First-principles data

| Formula | Space group | Case | Functional | Remark | Result | lab value |
|---|---|---|---|---|---|---|
| CrRuFe2 | P4/mmm | +2.4% uniaxial strain along [110] | SevenNet-l3i5 (machine-learned potential) | - | volume per atom 12 Å³/atom | - |
| HfNbS4 | P-3m1 | - | DFT-HSE06 | - | electronic density of states near the Fermi level (within about 0.4 eV) 0.285 states/eV per atom | - |
| V2FePt5 | P-4m2 | - | MACE-MPA-0 (machine-learned potential) | - | lowest ω_opt(Γ) (< 0 if imaginary) 80.48 cm^-1 | - |
| VPt3Zn2 | P4/mmm, no. 123 | -1.6% (001) biaxial strain | DFT-r2SCAN | - | electronic density of states near the Fermi level (within about 0.2 eV) 0.475 states/eV per atom; strain energy E_s 7.382 meV atom⁻¹; mean in-plane stress σ_∥ (positive = tensile) -5.416 GPa | - |
| BaZnIn | P-6m2 | - | DFT-r2SCAN | - | volume per atom 31 Å³/atom | - |
| L12 FePd3 | - | - | DFT (LDA) | - | magnetization M 1.0 μ_B/atom | saturation moment per atom = 1.1 μB (Cu3Au type, atomically ordered, low temperature) |
| Ba3SrPd4Te4 | C2, no. 5 | +1.5% (010) biaxial strain | DFT-HSE06 | - | computed band-gap energy 0.7 eV | - |
| CsRbBi2O5 | P1, no. 1 | - | DFT-PBEsol | - | average electron effective mass 1.44 mₑ | - |
| AlHfTi2N4 | P2/m | - | PET-OMat-S (machine-learned potential) | - | volume per atom 10 Å³/atom | - |
| HfCuSn | P6_3/mmc, no. 194 | - | DFT-HSE06 | - | lowest ω_opt(Γ) (< 0 if imaginary) -64.25 cm^-1 | - |
| Cr4SnS8 | F-43m, no. 216 | FM configuration | HSEsol | - | magnetization M 0.9 μ_B/atom | - |
| CaPt2GaPb | P4/nmm, no. 129 | -1.6% (001) biaxial strain | DFT-r2SCAN | - | out-of-plane strain normal to (001) 2.135 % | - |
| Cs3AsO4 | Imm2 | - | mBJ | - | average electron effective mass 0.50 mₑ | - |
| BaBiF6 | R-3m, no. 166 | - | DFT-r2SCAN | - | volume per atom 16 Å³/atom | - |
| V3AlN | Cmcm, no. 63 | at the lattice parameters of V3GaN | DFT-HSE06 | - | electronic density of states near the Fermi level (within about 0.2 eV) 0.471 states/eV per atom | - |
| TiZnMg2 | P4/mmm, no. 123 | - | SevenNet-l3i5 (machine-learned potential) | - | E_f 0.0 eV/atom | - |
| CoAg5 | Cmmm, no. 65 | - | DFT (LDA) | not the ground state | electronic density of states near the Fermi level (within about 0.2 eV) 1.117 states/eV per atom; spin polarization near the Fermi level -76.15 %; largest on-site spin moment 1.642 μB | - |
| HfSbTe4 | C2/m, no. 12 | - | HSE06+D3(BJ) | doubtful: it includes the strain energy of another functional's geometry | E_f -0.5 eV/atom | - |
| CoAsS | Pmn21 | started as P21 | DFT-PBEsol | - | volume per atom 14 Å³/atom | CoAsS (Pca21): volume = 14.49 Å³/atom (diffraction) |
| RbUO3Cl | P2_1/m, no. 11 | under uniaxial strain of +1% in the [100] direction | SOGGA11-X | - | computed band-gap energy 6.2 eV | - |
| La2Cu2Au3 | C2/m, no. 12 | pressurized to 2 GPa | rSCAN | - | electronic density of states near the Fermi level (within about 0.2 eV) 0.550 states/eV per atom | - |
| Fe4PtAl2 | R-3m, no. 166 | pressurized to 2 GPa | PBEsol+DMFT | - | largest long-lived d-shell local moment in the paramagnetic state 1.965 μB; largest instantaneous d-shell magnetic moment 2.413 μB | - |
| Sr6SnSiNF | F-43m, no. 216 | - | DFT-PBEsol | - | VRH shear modulus G 33.94 GPa; modulus of elasticity (Hill average) 80.34 GPa; elastic stiffness constant C11 88.61 GPa; elastic stiffness constant C12 19.17 GPa; elastic stiffness constant C44 33.43 GPa; VRH Poisson's ratio 0.184 | - |
| O | P4_2/mnm, no. 136 | pressurized to 4 GPa | HSE06+D3 | - | computed band-gap energy 3.0 eV | - |